[DFT (r2SCAN)] ilmenite cadmium metastannate (#148), +2.4% uniaxial strain along [1-100], other dimensions held: electron effective mass m* = 0.19 m_0
[PET-OMat-S (machine-learned potential)] Ti5WC2 (Pm) (remark: without LO-TO splitting): top zone-centre optical mode = 721 cm-1
[DFT (PBEsol)] orthorhombic barium calcium sulfide BaCa3S4 (#65): formation energy from the elements = -2.1 eV/atom
[evGW0@r2SCAN] monoclinic AsGeS3 (#12), on the lattice of SiAsS3: calculated smallest direct gap = 2.488 eV, median ħω of optical transitions = 5.047 eV
[PET-OMAD-S (machine-learned potential)] monoclinic intermetallic MgZnIn (#12): minimum optical phonon frequency ω_min at the Γ point (imaginary modes negative) = 69.64 cm-1
[DFT-LDA] trigonal intermetallic TaIrCuAl5 (#156) (remark: doubtful: it includes the strain energy of another functional's geometry): formation energy from the elements = -0.3 eV/atom
[DFT (PBEsol)] trigonal francium tin hydride Fr2SnH6 (#164) (remark: doubtful): average high-frequency dielectric constant = 4.177, directionally averaged long-wavelength refractive index = 2.044
[EV93] trigonal Mg5PbSe4Te2 (#156): electron effective mass m* = 1.00 m_0
[vdW-DF-cx] C4H5N3O2 (P1), at 6 GPa: hole eff. mass (directional harmonic avg.) = 1.504 m_0
[rev-vdW-DF2] triclinic HfS5TeZr2 (#1), P1 order with 56% unlike pairs: relative energy vs. the P1 ordering with 67% heteroatomic pairs = 0.061 meV per atom
[DFT (r2SCAN)] tetragonal zinc iron sulfide Zn3FeS4 (#121): D(E) averaged from about 0.2 eV below to about 0.2 eV above EF = 0.556 states/eV per atom, spin polarization P close to the Fermi level = -100 %, maximum local spin moment = 3.423 Bohr magnetons
[DFT (PBEsol)] rhombohedral lanthanum scandium phosphide LaScP2 (#166): cell volume per atom = 22 A^3/atom
[mBJ] HfO2 (Pca21), -1.5% uniaxial strain along [001]: hole eff. mass (directional harmonic avg.) = 2.117 m_0
[PET-OMAD-S (machine-learned potential)] WNi4 (I4/m), +3% biaxial strain in the (110) plane: energy relative to the unstrained structure = 20.61 meV per atom, ⟨σ∥⟩ (tension positive) = 9.440 GPa
[vdW-DF-cx] orthorhombic Ca4F4STe (#65), +1.2% uniaxial strain along [010]: calculated bandgap energy = 2.4 eV
[hybrid DFT (HSE06)] cubic intermetallic CoPtPdCu (#216): cell volume per atom = 14 A^3/atom
[HISS] tetragonal intermetallic Ag2CuSn2 (#139): minimum optical phonon frequency ω_min at the Γ point (imaginary modes negative) = 27.68 cm-1
[DD-r2SCANH] BaS (Pm-3m), at 6 GPa: calculated smallest direct gap = 2.590 eV [measured: BaS (phase not stated) at ambient pressure: smallest direct gap 3.94 eV (2 K, at X)]
[hybrid DFT (HSE06)] CrPd5Cu2 (I4/mmm) (remark: not the ground state; doubtful: the cell isn't fully relaxed): net spin moment = 0.4 μB per atom
[hybrid DFT (HSE06)] monoclinic disilver carbonate (#11), +1.5% uniaxial strain along [100]: calculated smallest direct gap = 2.681 eV
[DFT (r2SCAN)] hexagonal intermetallic Hf3IrAu2Al3 (#189), at 12 GPa: cell volume per atom = 17 A^3/atom
[DFT (PBEsol)] orthorhombic intermetallic FeNi5Pt (#44): cell volume per atom = 11 A^3/atom
[DFT (r2SCAN)] orthorhombic titanium telluride TiTe5 (#65): cell volume per atom = 30 A^3/atom
[DFT (PBEsol)] NbPt7 (Fm-3m): D(E) averaged from about 0.2 eV below to about 0.2 eV above EF = 1.003 states/eV per atom
[BLYP+D3] cubic K3O4Sb (#218), -1.5% biaxial strain in the (001) plane (remark: doubtful): hole eff. mass (directional harmonic avg.) = 6.364 m_0
[v2-sregTM] PdTeI2 (P21/m) (remark: doubtful: this method may have relaxed the cell to another structure than the given one): D(E) averaged from about 0.2 eV below to about 0.2 eV above EF = 0.082 states/eV per atom
[SevenNet-0 (machine-learned potential)] CoNi2Ag3In6 (Pm): polycrystalline shear modulus in the Voigt-Reuss-Hill approximation = 14.91 GPa, modulus of elasticity (Hill average) = 42.14 GPa, ν_VRH = 0.414, longitudinal wave speed cL in a polycrystal = 3.366 km/s, polycrystalline transverse sound velocity = 1.292 km/s, Debye characteristic temperature from elastic data = 165.2 K
[AM05] trigonal intermetallic CoAg2Cu3Sn6 (#156): D(E) averaged from about 0.4 eV below to about 0.4 eV above EF = 0.447 states/eV per atom
[PBEsol+D3(BJ)] hexagonal lanthanum sesquioxide (#164), +1.5% shear strain between [1-100] and [0001]: energy relative to the unstrained structure = 0.803 meV per atom, τ_shear = 1.097 GPa
[DFT (r2SCAN)] BaSn (Cmcm): cell volume per atom = 40 A^3/atom [measured: volume 38.53 Å³/atom (diffraction)]
[rev-vdW-DF2] cubic vanadium chromium germanide V6CrGe (#200), at 6 GPa: D(E) averaged from about 0.2 eV below to about 0.2 eV above EF = 0.825 states/eV per atom
[hybrid DFT (HSE06)] orthorhombic intermetallic MgLi5Mn3Ni3 (#44): net spin moment = 1.2 μB per atom